DFT results

Cu₂InPt [No. 119] was studied in mBEEF, where its formation energy equals -0.25 eV per atom.
Mg₂GeO₄ (magnesium orthogermanate) [No. 227] was studied in vdW-DF2, where its volume equals 10.7 Å³ per atom. Experimentally, Mg2GeO4 (Fd-3m) has a volume of 10.01 Å³/atom (diffraction).